| compound | space group | system | experimental value | theory | remark | highest optical phonon frequency at Γ [cm^-1] |
|---|---|---|---|---|---|---|
| sodium hexafluorozirconate | P6̄2m | - | - | PET-MAD-S 1.6 (machine-learned potential) | without LO-TO splitting | 503 |
| A15 RhNb₃ | - | biaxially strained by +2% in the (111) plane | - | HSE06 hybrid DFT | without LO-TO splitting | 317 |
| SrPd2In | R-3m | - | - | MACE-MPA-0 (machine-learned potential) | without LO-TO splitting | 164 |
| HfSiC2 | P3m1 | - | - | PET-OMAD-S+D3(BJ) (machine-learned potential) | without LO-TO splitting | 794 |
| Mo₃Zr₃N₄ | R32 | - | - | PET-OMAD-S (machine-learned potential) | without LO-TO splitting | 619 |
| Pb2SnSSe2 | P-3m1 | -2% biaxial strain in the (10-10) plane | - | DFT (PBEsol) | without LO-TO splitting | 208 |
| TiNi2 | Cmcm | +2% uniaxial strain along [010] | - | r2SCAN meta-GGA | without LO-TO splitting | 282 |
| Al₂TaTi₃C₂ | P3m1 | - | - | r2SCAN meta-GGA | without LO-TO splitting | 668 |
| In₃Cu₃SeS₅ | P31m | - | - | r2SCAN meta-GGA | without LO-TO splitting | 341 |
| AlGa₃N₄ | I4̄2m | [001] axis strained uniaxially by -4.5% | - | r2SCAN meta-GGA | without LO-TO splitting | 726 |
| Sn₃Ge₂Pb₇ | Cm | - | - | PET-OMat-S (machine-learned potential) | without LO-TO splitting | 178 |
| WC-type molybdenum mononitride | - | shear strain of +3.6% between the [112̄0] and [0001] directions | - | r2SCAN meta-GGA | without LO-TO splitting | 547 |
| ZnPt₂Fe | P4/mmm | - | - | PET-OMat-S (machine-learned potential) | without LO-TO splitting | 248 |
| SnNi₄La | Cmmm | - | - | DFT (PBEsol) | without LO-TO splitting | 286 |
| Mg2In2S2Se3 | P-3m1 | - | - | r²SCAN+D3(BJ) | without LO-TO splitting | 402 |
| NbW₂Ta₂ | C2/m | - | - | r2SCAN meta-GGA | without LO-TO splitting | 216 |
| RbMg4PAs2 | P4/mmm | - | - | r2SCAN meta-GGA | without LO-TO splitting | 327 |
| Ga3AlAsSb3 | Pmm2 | - | - | r2SCAN meta-GGA | without LO-TO splitting | 335 |
| Ti3Sn | Pm-3m | +1% uniaxial strain along [111], other dimensions held | - | DFT (PBEsol) | without LO-TO splitting | 247 |
| Mo₅V₃ | P4/mmm | biaxially strained by -1% in the (001) plane | - | DFT (PBEsol) | without LO-TO splitting | 308 |
| PdPtTa₂ | Cmmm | biaxially strained by +1.5% in the (001) plane | - | BLYP | without LO-TO splitting | 164 |
| Au₂VNb | P4/mmm | biaxially strained by -0.75% in the (110) plane | - | DFT (PBEsol) | without LO-TO splitting | 217 |
| ZnHg₂CdTe₄ | P4̄m2 | biaxially strained by -2% in the (110) plane | - | DFT (PBEsol) | without LO-TO splitting | 173 |
| In₂AuAgS₄ | I4̄ | - | - | r2SCAN meta-GGA | without LO-TO splitting | 319 |
| CuAg₂Pt₃ | P3̄m1 | [112̄0] axis strained uniaxially by +2% | - | EAM (force field) | without LO-TO splitting | 234 |
| Al₄PAs₂Sb | I4̄ | - | - | DFT (PBEsol) | without LO-TO splitting | 390 |
| GaPdAg | P6̄m2 | cell parameters taken from MgPdGa | - | HSE06 hybrid DFT | without LO-TO splitting | 192 |
| GaW₂C | P6₃/mmc | under 3 GPa pressure | - | HSE12 | without LO-TO splitting | 676 |
| NiAuO₂ | P6₃/mmc | cell parameters taken from AuRhO₂ | - | MACE-MPA-0 (machine-learned potential) | without LO-TO splitting | 473 |
| SnMo₃S₇Te | P3m1 | [11̄00] axis strained uniaxially by +1% | - | r²SCAN+D3(BJ) | without LO-TO splitting | 446 |
| lithium arsenide | Fm3̄m | - | - | r2SCAN meta-GGA | without LO-TO splitting | 378 |
| cinnabar mercury telluride | - | +2% (112̄0) biaxial strain, out-of-plane dimension fixed | HgTe (zinc blende, F-43m): highest zone-centre phonon 116 cm⁻¹ (film, 1.5 K, resonant Raman scattering) | HSE06 hybrid DFT | without LO-TO splitting | 185 |